First-principles data

- WC-type NbN: PBE+D3(BJ)-ATM density of states within about 0.2 eV of the Fermi level 0.114 states/eV per atom, shear modulus (Hill average) 221.3 GPa, Young's modulus (Hill average) 542.4 GPa, elastic constant C11 584.8 GPa, elastic constant C12 220.5 GPa, elastic constant C13 141.5 GPa; vs experiment: NbN (hexagonal epsilon-NbN, P63/mmc): shear modulus = 200.5 GPa (ceramic, 300 K, ultrasonic interferometry); NbN (ε, hexagonal, P63/mmc): Young's modulus = 480 GPa
- trigonal Mn2ScLaO6 (space group #164), keeping the LuScMn2O6 lattice: DFT (PBEsol) mean distance to the nearest neighbour 1.928 Å, mean distance from the La site to its 6 nearest neighbours 2.288 Å
- monoclinic MgSiO3 (space group #8): DFT (PBEsol) lowest optical phonon at the zone centre (negative if imaginary) 28.60 cm⁻¹, mean electronic relative permittivity 3.275, long-wavelength refractive index (mean over directions) 1.810; vs experiment: MgSiO3 (Pbca): electronic permittivity = 2.69 (along b, 60 K, polarised infrared reflectance); MgSiO3 (phase not stated): refractive index = 1.65 (at 589 nm)
- hexagonal ReSnSe4 (space group #187): rev-vdW-DF2 density 7.485 g/cm³, mean distance to the nearest neighbour 2.649 Å, lattice constant a 3.586 Å, lattice constant c 12.37 Å, mean distance from the Se site to its 3 nearest neighbours 2.649 Å
- InScAl2N4 (space group P3m1), +1% biaxial strain in the (10-10) plane: DFT (PBE) electron effective mass 0.26 electron masses
- hexagonal Na3Sb (space group P63/mmc): HSE06@PBE theoretical band gap 1.05 eV; vs experiment: band gap = 1.1 eV (hexagonal, Na3As type, n-type)
- cubic perovskite ZrBaO3: CHGNet 0.3.0 (machine-learned potential) shear modulus (Hill average) 69.09 GPa, Young's modulus (Hill average) 179.6 GPa, elastic constant C11 282.1 GPa, elastic constant C12 82.79 GPa, elastic constant C44 53.87 GPa, Poisson's ratio (Hill average) 0.299; vs experiment: shear modulus = 103 GPa (cubic perovskite), Young's modulus = 240.5 GPa (polycrystal, 96% dense, 298 K), Poisson's ratio = 0.237 (polycrystal, 96% dense, 298 K)
- cubic ordered VNiSn0.25Si0.75 (space group #215), uniaxially strained by -2.4% along [111]: MACE-MPA-0 (machine-learned potential) energy relative to the unstrained cell 4.475 meV/atom, uniaxial stress, positive in tension -4.120 GPa
- rhombohedral FeO (space group #166): DFT (PBEsol) (remark: doubtful) lattice constant c 8.156 Å; vs experiment: a = 3.035, c = 7.547 Å (12 K, diffraction)
- tetragonal In2MgSi2 (space group #99): DFT (PBEsol) volume 24.9 Å³ per atom
- orthorhombic MgF2 (space group #74), relaxed from Imma: revPBE+D3(BJ) energy relative to the Pa-3 structure 183.3 meV/atom
- Bi3SbTe6, sheet, +0.5% biaxial strain in its plane: DFT (PBEsol) energy relative to the unstrained cell 0.342 meV/atom, mean in-plane stress, positive in tension 0.354 N/m
- rock-salt AlAs (space group Fm-3m): DFT (PBEsol) (remark: without LO-TO splitting) highest zone-center phonon 195 cm⁻¹; vs experiment: AlAs (zinc blende, F-43m): highest zone-centre phonon = 363 cm⁻¹ (Raman)
- diamond cubic Si (space group Fd-3m): DFT (PBEsol) volume 20.1 Å³ per atom; vs experiment: volume = 20.02 Å³/atom (298 K, diffraction)
- tetragonal AlRu2Mn (space group #139), -3% equibiaxial strain in (001), other strain components zero: PET-OMat-S (machine-learned potential) energy relative to the unstrained cell 40.52 meV/atom, mean in-plane stress, positive in tension -17.81 GPa
- ZrTi2Cr2N5 (space group R3m): DFT (PBE) volume 9.8 Å³ per atom